DFT results

r2SCAN+D4 gives TiNb2Br6 (titanium niobium bromide) (space group #1) a volume per atom of 26 Å³ per atom.
PBE predicts that ordered Hg0.5Zn0.5Te (space group #26) has a volume per atom of 33 Å³ per atom.
r2SCAN gives NiCu6Sn2 (space group P3m1) a volume per atom of 13 Å³ per atom.
In experiments on TlCdBr3 (Pnma), the volume is 29.86 Å³/atom (diffraction). HSEsol predicts that TlCdBr3 (thallium cadmium bromide) (space group #221) has a volume per atom of 31 Å³ per atom.
r2SCAN+rVV10 gives Sr3IrI3 (strontium iridium iodide) (space group #214) a volume per atom of 37 Å³ per atom.
r2SCAN predicts that Sr2CdPb (space group Fm-3m) has a volume per atom of 34 Å³ per atom.
r2SCAN gives MgMnPd2Te2 (space group P-4m2) a volume per atom of 21 Å³ per atom.
r2SCAN+rVV10 gives Cs3AuPb2Ge2 (cesium gold lead germanide) (space group #59) a volume per atom of 39 Å³ per atom.
r2SCAN gives Rb2CuF4 (rubidium copper fluoride) (space group #64) a volume per atom of 17 Å³ per atom.
Experiment gives BaFe4O7 (P63/m) a volume of 13.27 Å³/atom (diffraction). r2SCAN+U gives BaFe4O7 (barium iron oxide) (space group #163) a volume per atom of 13 Å³ per atom.
PBE predicts that KV2Se4 (potassium vanadium selenide) (space group #2) has a volume per atom of 25 Å³ per atom.
In experiments on GeO2 (P42/mnm), the volume is 9.21 Å³/atom (diffraction). HSE06 gives germania (space group #187) a volume per atom of 11 Å³ per atom.
r2SCAN predicts that KMg2Fe3S7 (potassium magnesium iron sulfide) (space group #160) has a volume per atom of 23 Å³ per atom.
r2SCAN predicts that ordered Cs0.75Na0.25Sn (space group #63) has a volume per atom of 48 Å³ per atom.
r2SCAN gives Mn2Sb2Te5 (space group #194) a volume per atom of 30 Å³ per atom.
r2SCAN predicts that scandium monogermanide (space group #63) has a volume per atom of 19 Å³ per atom.